| formula | symmetry | system | measured | functional | remark | result |
|---|---|---|---|---|---|---|
| BaZnO2 | P3121 | -0.75% biaxial strain in the (0001) plane | - | CHGNet 0.3.0 (machine-learned potential) | - | strain-induced change in total energy 0.607 meV per atom; average in-plane stress (tensile positive) -0.772 GPa |
| Eu3BaO4 | Pm-3m, No. 221 | - | - | MACE-MPA-0 (machine-learned potential) | - | average volume per atom 18.1 Å^3/atom |
| Sn2SSe | Pmn21 | -2% biaxial strain in the (010) plane | - | DFT-LDA | - | average volume per atom 23.7 Å^3/atom |
| Ga8Se7S | Cm, No. 8 | shear strain of +0.75% between the [100] and [010] directions | - | PBE+D3(BJ) | - | nearest-neighbor distance averaged over all atoms 2.444 Å; shortest Ga nearest-neighbour distance 2.379 Å; longest Ga–neighbour distance in the first coordination sphere 2.491 Å |
| TlZr3 | Pm-3n, No. 223 | - | - | DFT-LDA | without LO-TO splitting | ω_max(Γ) 248 cm-1 |
| NbZr2N3 | Immm, No. 71 | (001) plane strained biaxially by +1.2% | - | GGA-PBE | - | longest Nb–neighbour distance in the first coordination sphere 2.292 Å; out-of-plane strain normal to (001) -0.957 % |
| LuLa3O6 | P3m1, No. 156 | - | - | GGA-PBEsol | - | formation energy -3.50 eV atom⁻¹ |
| wurtzite GaAs | P63mc | +3.6% uniaxial strain along [11-20] | GaAs (P63mc): highest zone-centre phonon 267 cm⁻¹ (nanostructure, Raman scattering at room temperature) | PET-OMAD-S (machine-learned potential) | without LO-TO splitting | ω_max(Γ) 250 cm-1 |
| Cs2GeCl6 | Fm-3m | - | volume 29.56 Å³/atom (diffraction) | PET-MAD-S 1.6 (machine-learned potential) | - | average volume per atom 30.6 Å^3/atom |
| NbNa3O8 | I-42m, No. 121 | - | - | WC | - | theoretical minimum vertical band gap 2.763 eV |
| Hf2PbSrO6 | I-42m, No. 121 | - | - | SevenNet-l3i5 (machine-learned potential) | - | frequency of the lowest Γ-point optical mode (negative values denote imaginary frequencies) -78.15 cm-1 |
| NiPtCoFe | Pmmm, No. 47 | (010) plane strained biaxially by -1.2% | unstrained Fe0.25Co0.25Ni0.25Pt0.25 (alloy, Fm-3m): saturation moment per atom 1.456 μB (50 K, isothermal magnetization curve) | GGA-PBEsol | - | net magnetic moment μ 1.38 μ_B/atom |
| Cd2SSe | P3m1, No. 156 | - | - | r2SCAN meta-GGA | - | modulus of rigidity (Hill average) 15.69 GPa; E_VRH 43.04 GPa; elastic stiffness constant C11 78.00 GPa; elastic stiffness constant C12 47.52 GPa; elastic stiffness constant C13 41.00 GPa |
| PdSr2O3 | Immm, No. 71 | (100) plane strained biaxially by +0.75% | - | HSE06@PBE | - | theoretical E_gap 1.86 eV |
| GaSbTe3 | - | sheet | - | RPBE | - | electronic density of states near the Fermi level (within about 0.2 eV) 0.391 states/eV per atom |
| rock-salt strontium monoselenide | Fm-3m, No. 225 | - | - | WC | - | harmonic average of the effective mass of holes over crystal directions 0.396 m_e |
| NbZrHf2O8 | Amm2, No. 38 | - | - | GGA-PBEsol | - | D_calc 8.585 g cm⁻³; nearest-neighbor distance averaged over all atoms 2.057 Å; unit cell dimension a 3.560 Å; unit-cell parameter b 7.124 Å; c lattice constant 10.21 Å; ⟨dNN⟩ (Nb site, 4-fold coordination) 2.034 Å |
| CrMoSi2 | P21, No. 4 | - | - | GGA-PBE | doubtful | net magnetic moment μ 0.33 μ_B/atom |
| cadmium dichloride (CdCl2) | R-3m, No. 166 | uniaxial strain ε = -1.5% along [1-100] | unstrained CdCl2 (R-3m): volume 24.94 Å³/atom (diffraction) | PBE+D3(BJ) | - | average volume per atom 24.9 Å^3/atom |
| In2Sc2YN5 | Imm2, No. 44 | uniaxial strain ε = -0.5% along [100] | - | GGA-PBE | - | average volume per atom 12.8 Å^3/atom |
| NbBiBa2O6 | P4/mmm, No. 123 | under 2 GPa | - | GGA-PBEsol | - | average volume per atom 15.4 Å^3/atom |
| VTaO5 | Pmn21, No. 31 | - | - | PW91 | - | theoretical minimum vertical band gap 1.813 eV |
| GaAl7P4As4 | Pmm2, No. 25 | - | - | GFN1-xTB (tight binding) | - | modulus of rigidity (Hill average) 33.61 GPa; E_VRH 86.66 GPa |
| PbYAsI2 | P-6m2, No. 187 | - | - | r2SCAN+rVV10 | - | average volume per atom 45.0 Å^3/atom |
| Ni2TiZrSi4 | Pm, No. 6 | (010) plane strained biaxially by +1.5% | - | DFT-LDA | - | average volume per atom 13.4 Å^3/atom |
| VScCa2O6 | I4/m, No. 87 | (001) plane strained biaxially by +2% | - | SevenNet-0 (machine-learned potential) | - | average volume per atom 12.2 Å^3/atom |
| ScAl3N4 | P3m1 | - | - | HSE06 hybrid DFT | - | theoretical minimum vertical band gap 4.305 eV |
| Ni3Pt3Fe2 | P-4m2, No. 115 | - | - | vdW-DF-cx | - | formation energy -0.15 eV atom⁻¹ |
| MoZrCS | P-6m2, No. 187 | (0001) plane strained biaxially by +1% | - | GGA-PBEsol | - | average volume per atom 14.1 Å^3/atom |
| Ni | Fm-3m | - | ordered moment 0.62 μB (for Ni, neutron scattering) | r2SCAN meta-GGA | - | electronic density of states near the Fermi level (within about 0.2 eV) 1.251 states/eV per atom; average vF 3.498 10⁵ m/s; spin polarization ratio near the Fermi energy -77.43 %; largest atomic spin magnetic moment 0.746 μ_B |
| GeHf5N8 | I-4, No. 82 | - | - | rev-vdW-DF2 | - | electron effective mass m* 0.67 m_e |
| GeSiN2O | Cm, No. 8 | (001) plane strained biaxially by -1% | - | GGA-PBEsol | - | strain-induced change in total energy 2.425 meV per atom; average in-plane stress (tensile positive) -2.730 GPa |